chalcopyrite-type LiPN2: theory against experiment

Volume: calculated: PET-MAD-S 1.6 (machine-learned potential) 9.275 Å³/atom; GGA-PBE 9.51 Å³/atom; MACE-MPA-0 (machine-learned potential) 9.534 Å³/atom; PET-OMAD-S (machine-learned potential) 9.344 Å³/atom; DFT-LDA 9.059 Å³/atom; AFQMC on the volume (with the RPA's size correction) 9.25 Å³/atom; r²SCAN 9.29 Å³/atom; HSE06+D3 8.93 Å³/atom; GGA-PBEsol 9.299 Å³/atom; HSE 9.23 Å³/atom; PET-OMat-S+D3(BJ) (machine-learned potential) 9.149 Å³/atom; optB88-vdW 9.4 Å³/atom; r2SCANh 9.22 Å³/atom; HSEsol 9.11 Å³/atom | measured: 9.31 Å³/atom (diffraction)
Lattice constant c: calculated: GGA-PBEsol 7.257 Å; GGA-PBE 7.322 Å | measured: 7.118 Å (quoted from Schnick and Luecke)
Lattice constant a: calculated: GGA-PBEsol 4.532 Å; GGA-PBE 4.56 Å | measured: 4.575 Å; 4.566 Å (tetragonal); 4.567 Å (chalcopyrite)